DFT results

crystal  space group  system  theory  remark  result  experiment
monoclinic CsH2PO4  P21/m, no. 11  [001]–[010] shear strain: +1.12%  DFT-LDA  -  effective mass of electrons 0.46 m_0  -
Ca5ZnO6  P-6m2  +3% biaxial strain in the (0001) plane  r2SCAN meta-GGA  -  calculated minimum direct energy gap 2.851 eV  -
SiWO5  I4mm, no. 107  at a pressure of 1.5 GPa  DFT (PBE)  doubtful  effective mass of electrons 1.10 m_0  -
Ti2PbSrO6  P4/mmm, no. 123  -  WC  -  calculated bandgap 1.8 eV  Pb0.5Sr0.5TiO3 (alloy): optical gap = 3.55 eV (film)
NbTiO4  P-4m2, no. 115  -  DFT (PBE)  -  mean atomic volume 11 A^3/atom  -
ordered Mg0.5Cd0.5Se0.25Te0.75  Cm, no. 8  under uniaxial strain of +1.6% in the [001] direction, other dimensions fixed  DFT (PBEsol)  -  elastic strain energy 1.238 meV/atom; uniaxial stress σ (positive in tension) 0.905 GPa  -
NiPdGeSi  Pm, no. 6  +0.8% [100] uniaxial strain  DFT (PBEsol)  doubtful: the k-mesh, or the interpolation on it, may be too coarse  elastic strain energy 0.413 meV/atom; uniaxial stress σ (positive in tension) 0.709 GPa  -
TiSnPb2O6  Amm2, no. 38  -  HSE06 hybrid DFT  doubtful: the step to a band edge, which was taken from another method's bands, may not hold here  calculated bandgap 3.2 eV  -
NiCu  P-6m2, no. 187  keeping the PdNi lattice  DFT (PBEsol)  -  ρ × λ parallel to the c axis 13.61 10⁻¹⁶ Ω m²  -
PtIrMn6N2  P4/mmm, no. 123  -  DFT (PBE)  doubtful  mean atomic volume 12 A^3/atom  -
ordered MgCuSi0.5Ge0.5O4  Imm2, no. 44  (100)-plane biaxial strain: +3.6%  DFT (PBEsol)  -  a-axis lattice constant 5.582 Å; cell length b 6.146 Å; c 8.348 Å; density 4.690 g/cm³; average nearest-neighbour interatomic distance 1.828 Å; shortest Si–neighbor distance in the first coordination shell 1.683 Å  -
ordered GaSb0.75P0.25  P-43m, no. 215  -  DFT (PBEsol)  -  a-axis lattice constant 5.942 Å; density 5.344 g/cm³; average nearest-neighbour interatomic distance 2.501 Å  -
ordered CsBr0.5I0.5  P4/mmm, no. 123  -  BLYP  -  mean atomic volume 58 A^3/atom  -
NbHfC2  P4/mmm, no. 123  (001)-plane biaxial strain: +1.5%  DFT (PBEsol)  -  out-of-plane strain ε_⊥ for the (001) orientation -0.516 %  -
zinc-blende GaN  F-43m, no. 216  -  r2SCAN+rVV10  -  Hill shear modulus 98.06 GPa; E_VRH 251.9 GPa; C11 275.5 GPa; C12 154.3 GPa; C44 135.4 GPa  C11 = 285 GPa (4.7 K, picosecond acoustics); GaN (F-43m): Young's modulus = 293 GPa (film, Berkovich nanoindentation), C12 = 149 GPa (film, 515 nm, 295 K, surface Brillouin scattering), C44 = 157.7 GPa (film, 515 nm, 295 K, surface Brillouin scattering); GaN (P63mc): shear modulus = 123 GPa (isotropic average of measured elastic constants)
Hf3Zr2N5  C2/m  +4.5% biaxial strain in the (001) plane, other dimensions held  DFT (PBEsol)  -  D(E) averaged from about 0.2 eV below to about 0.2 eV above E_F 0.356 states/eV per atom  -
zinc-blende CdS  F-43m  -  DFT (PBEsol)  -  relative total energy (P63mc phase taken as zero) 0.53 meV/atom  -
AlGaO3  R-3, no. 148  -  r2SCAN meta-GGA  doubtful: it includes the strain energy of another functional's geometry  enthalpy of formation -2.7 eV atom⁻¹  -
β-quartz SiO2  -  -1.2% [1-100] uniaxial strain  HSE06@PBE  -  calculated minimum direct energy gap 7.617 eV  unstrained SiO2 (P42/mnm): optical gap = 8.75 eV (single crystal, 290 K, optical absorption threshold)
FeNiRbF6  C2/c, no. 15  -  PBE+U  -  magnetic moment 0.0 Bohr magnetons per atom  -
ReBaO3  P63mc, no. 186  (0001)-plane biaxial strain: +2%  DFT (PBEsol)  -  D(E) averaged from about 0.2 eV below to about 0.2 eV above E_F 0.489 states/eV per atom; elastic strain energy 4.949 meV/atom; avg. in-plane stress (+ = tension) 2.712 GPa  -
ZnBeS2  R3m, no. 160  (0001)-plane biaxial strain: +3%  AM05  -  effective mass of electrons 0.39 m_0  -
ordered CoNiSi0.5Ge1.5  Pm, no. 6  -3% [010] uniaxial strain  DFT (PBEsol)  -  mean atomic volume 13 A^3/atom  -
ZnCo6GeC2  P4/mmm, no. 123  (001) plane strained biaxially by +1.6%, remaining dimensions unchanged  r2SCAN meta-GGA  -  calculated bandgap 0.0 eV  -